First-principles data

Task: estimate the PBE+D3(BJ) result for TiMoS2Se2 [P3m1] (-1% [1-100] uniaxial strain).
Answer: average volume per atom 18.9 Å3/atom

Q: What does PBEsol give for wurtzite indium arsenide (biaxial ε∥ = -2%, (0001) plane)?
A: The lowest zone-center optical phonon frequency (negative if imaginary) is 35.83 cm⁻¹.

Q: What does LDA give for B2 CoFe (pressure: 1.5 GPa)?
A: The magnetic moment per atom is 2.13 Bohr magnetons per atom.
Experiment gives CoFe (CsCl type (B2), Pm-3m) at ambient pressure a saturation moment per atom of 2.35 μB (atomically ordered).

Q: What does vdW-DF-cx give for Zr2CN [P4/mmm] (+0.75% [100] uniaxial strain)?
A: The DOS at the Fermi level is 0.245 states/eV per atom, the Fermi velocity averaged over the Fermi surface is 7.970 10⁵ m/s, the ΔE vs. the undeformed cell is 0.927 meV atom⁻¹ and the σ_uniaxial (tensile > 0) is 3.107 GPa.

Q: What does WC+SOC give for YCoS3 [Pm-3m] (remark: doubtful)?
A: The magnetic moment per atom is 0.06 Bohr magnetons per atom.

Task: estimate the PBEsol result for SnGeSi4 [Imm2] (biaxial ε∥ = -1.5%, (001) plane).
Answer: average volume per atom 22.2 Å3/atom

Q: What does PBE give for Cu7In3 [C2]?
A: The cell length a is 9.348 Å, the unit cell dimension b is 4.801 Å, the c-axis length is 7.311 Å, the calculated density is 8.723 g/cm³, the ⟨dNN⟩ is 2.652 Å and the angle between the a and c axes of the conventional cell is 113.7 degrees.

Task: estimate the SevenNet-l3i5 (machine-learned potential) result for B2 MnZn [Pm-3m].
Answer: formation energy from the elements 0.03 eV per atom

Q: What does LDA give for lead(II) oxide (PbO) [Fm-3m]?
A: The average volume per atom is 16.8 Å3/atom.
When PbO (P4/nmm) is measured, the volume is 19.88 Å³/atom (300 K, diffraction).

Task: estimate the r²SCAN result for TiCu [P3m1] (lattice fixed to that of AlCu).
Answer: density of electronic states g(E) within roughly 0.2 eV on either side of the Fermi level 0.889 states/eV per atom

Task: estimate the r²SCAN result for tetragonal lead titanate [P4mm] (+2% equibiaxial strain in (001), other strain components zero).
Answer: ΔE vs. the undeformed cell 9.865 meV atom⁻¹ and average in-plane stress (σxx + σyy)/2 (tensile > 0) 5.668 GPa

Q: What does MACE-MPA-0 (machine-learned potential) give for TiVO4 [Cmmm] (biaxial ε∥ = +1.6%, (100) plane)?
A: The average volume per atom is 10.8 Å3/atom.

Q: What does PBE+U give for CaCr2F8 [I422]?
A: The average volume per atom is 13.0 Å3/atom.

Task: estimate the PBEsol result for InAlO3 [R3c] (+1% biaxial strain in the (0001) plane).
Answer: cell length a 5.202 Å, c-axis length 13.24 Å, calculated density 6.094 g/cm³, ⟨dNN⟩ 1.946 Å, d_min(In–first shell) 2.116 Å and longest In–neighbour distance in the first coordination sphere 2.294 Å

Task: estimate the revPBE+D3(BJ) result for cadmium selenide (CdSe) [P6_3/mmc].
Answer: average volume per atom 22.7 Å3/atom
In experiments on CdSe (P63mc), the volume is 28.05 Å³/atom (diffraction).

Q: What does EAM (force field) give for B2 PtAl [Pm-3m]?
A: The second-order elastic constant C11 is 46.72 GPa, the second-order elastic constant C12 is 122.7 GPa and the second-order elastic constant C44 is 33.99 GPa.

Q: What does PBE give for WTaIrPt [Pmm2] (pressure: 12 GPa)?
A: The average volume per atom is 15.2 Å3/atom.

Task: estimate the PBEsol result for lanthanum lutetium oxide (LaLuO3) [P3m1] (biaxial ε∥ = +1.5%, (0001) plane).
Answer: static dielectric constant ε0 22.5
In the lab, unstrained LaLuO3 (perovskite, Pnma) shows a static permittivity of 22 (single crystal).

Q: What does PET-MAD-S 1.6 (machine-learned potential) give for Al3PAsSb [Imm2]?
A: The G_VRH is 36.80 GPa, the Hill Young's modulus EH is 92.69 GPa, the Poisson's ratio (Voigt–Reuss–Hill average) is 0.259, the Vickers hardness HV from an empirical formula is 5.557 GPa, the aggregate compressional wave velocity VP is 5.657 km s⁻¹ and the polycrystalline shear wave velocity is 3.225 km s⁻¹.

Task: estimate the PBE+D3(BJ) result for Bi2Sb2S3Te3 [R3m] (biaxial ε∥ = +3%, (001) plane) (remark: doubtful).
Answer: harmonic mean of the directional hole effective masses 0.198 m0

Task: estimate the HSE06@PBE result for AlGa2N3 [Cmc21] (+3.6% uniaxial strain along [010], other dimensions held).
Answer: calculated band gap 3.65 eV
In the lab, AlGa2N3 (alloy, P63mc) shows a band gap of 4.09 eV (film, photoluminescence peak).

Task: estimate the PBE result for BaAlGeH [P3m1].
Answer: formation energy from the elements -0.52 eV per atom

Q: What does optB88-vdW give for TiMo2PtS8 [P3m1] (biaxial ε∥ = +2%, (0001) plane)?
A: The density of electronic states g(E) within roughly 0.4 eV on either side of the Fermi level is 0.317 states/eV per atom.

Task: estimate the PBEsol result for cubic BaZrO3 [Pm-3m].
Answer: average volume per atom 14.6 Å3/atom
Experimentally, it has a volume of 14.73 Å³/atom (diffraction).